DFT results

compound & symmetry & system & observed & theory & remark & result \\
\hline
ZrSn3S8 & R-3m, #166 & - & - & DFT (PBEsol) & - & a 7.330 Å; c-axis length 17.91 Å; density 4.207 g/cc; mean distance to the closest neighbouring atom 2.571 Å \\
2H-PbI2 & P-3m1, #164 & (0001)-plane biaxial strain: -2.25% & unstrained PbI2 (P-3m1): band gap = 2.32 eV (298 K, direct) & PBE+D3(BJ) & - & calculated band-gap energy 2.22 eV \\
AuSn2Sb2 & C222 & -0.75% uniaxial strain along [100] & - & DFT (r2SCAN) & - & first-shell Sb bond distance (max.) 3.103 Å \\
InGaNSb & R3m, #160 & (0001)-plane biaxial strain: +2% & - & DFT (PBEsol) & doubtful & average electron speed at the Fermi level 4.666 10⁵ m/s; elastic strain energy 6.152 meV atom⁻¹ \\
GaN & P63/mmc, #194 & pressure: 1.5 GPa & GaN (P63mc) at ambient pressure: volume = 11.52 Å³/atom (diffraction) & DFT-LDA & - & average volume per atom 14.1 A^3/atom \\
ZrGeO4 & P-4m2, #115 & - & - & PBEsol0 & - & calculated band-gap energy 3.38 eV \\
zinc-blende AlAs & F-43m & +3% uniaxial strain along [001] & unstrained AlAs (zincblende, F-43m): static permittivity = 10.1 (300 K) & DFT (PBE) & - & static dielectric constant ε0 11.8 \\
cubic V4GaS8 & - & uniaxial strain ε = -1.2% along [001] & unstrained V4GaS8 (F-43m): volume = 17.34 Å³/atom (diffraction) & DFT (PBE) & - & average volume per atom 17.6 A^3/atom \\
trigonal Se & - & (11-20)-plane biaxial strain: +1% & unstrained Se (P3121): volume = 26.10 Å³/atom (diffraction) & PBE+D3(BJ) & - & average volume per atom 24.7 A^3/atom \\
CoAl2 & P-3m1, #164 & - & - & DFT (PBE) & - & net magnetization 0.21 μB/atom \\
Re3C & Cmcm & on the lattice of Re3B & - & SCAN & - & mean density of states in a window of roughly ±0.2 eV centred on EF 0.405 states/eV per atom \\
Cd4Se3Te & P3m1, #156 & uniaxial strain ε = +3% along [0001] & - & hybrid DFT (HSE06) & - & calculated minimum direct band gap 0.805 eV \\